We ran r²SCAN+rVV10 on spinel MnSc2Se4 and found that its magnetic moment per atom is 0.00 μB/atom. In experiments on it, the saturation moment per atom is 0.6786 μB (single crystal, in a saturating field, 0.5 K, pulsed-field magnetization to 23 T).
We ran AMSET (on r²SCAN's bands) on tetragonal ordered Cd0.5Zn0.5Se (I-42d) (light: lamp, lifetime: 1, gap: HSE06, bands: semilocal) and found that its electron mobility (μe) of the cell's absorber is 466.4 cm2/V·s and its μp in the cell is 28.3 cm2/V·s.
When tetragonal InOTi (P4/nmm) is calculated with DFT (r2SCAN), the mass per unit volume is 6.15 g/cm3, the ΔE vs. competing phases is 326 meV per atom, the cohesive energy is 4.85 eV atom⁻¹ and the DOS at the Fermi level is 0.61 per eV per atom.
We ran r²SCAN+rVV10 on triclinic AgCu2O4Sb (P-1) (spin polarization neglected) and found that its volume is 12.8 A^3/atom.
We ran r²SCAN+rVV10 on Ag2PtMoTe6 (P-6) and found that its mass per unit volume is 8.14 g/cm3, its ΔE vs. competing phases is 67 meV per atom, its cohesive energy is 3.53 eV atom⁻¹ and its DOS at the Fermi level is 0.51 per eV per atom.
When orthorhombic Au3F4IrO (Cmmm) is calculated with DFT (r2SCAN), the mass per unit volume is 8.67 g/cm3, the ΔE vs. competing phases is 188 meV per atom, the cohesive energy is 3.42 eV atom⁻¹ and the DOS at the Fermi level is 0.49 per eV per atom.
When tetragonal Al2Co3 (I4/mmm) (double counting: fixed, bands: r2scan, kelvin: 600) is calculated with r²SCAN+DMFT at 600 K with a fixed double counting, paramagnetic, the band gap of the paramagnetic state from DMFT is 0.0 eV, the maximum single-axis long-lived local moment of the paramagnetic phase from DMFT is 0.59 μB and the largest DMFT instantaneous on-site magnetic moment (z component) is 1.45 μB.
We ran r²SCAN+U on Fe9Ti3O16 (C2) and found that its ΔEf is -2.10 eV atom⁻¹.
When monoclinic CoN5Ti2Y2 (C2/m) is calculated with DFT (r2SCAN), the volume is 11.9 A^3/atom.
When rhombohedral Ca3IrO6 (R-3) is calculated with DFT (r2SCAN), the volume is 13.8 A^3/atom.
When TiMnGe2 (Pbam) is calculated with DFT (r2SCAN), the ΔEf is -0.40 eV atom⁻¹.
When orthorhombic Ge2Se5 (C222_1) is calculated with r²SCAN+rVV10, the magnetic moment per atom is 0.00 μB/atom.
We ran DFT (r2SCAN) on Ba2CuCoN2 (P21/c) and found that its volume is 20.6 A^3/atom.
When orthorhombic BNb3 (Cmcm) is calculated with DFT (r2SCAN), the ΔEf is -0.28 eV atom⁻¹.
When monoclinic Ca4Si2Sr (P2_1/m) is calculated with DFT (r2SCAN), the mass per unit volume is 2.30 g/cm3, the ΔE vs. competing phases is 29 meV per atom, the cohesive energy is 3.22 eV atom⁻¹ and the DOS at the Fermi level is 0.13 per eV per atom.
When LaFe2Co11 (P4/mbm) is calculated with DFT (r2SCAN), the magnetic moment per atom is 1.75 μB/atom.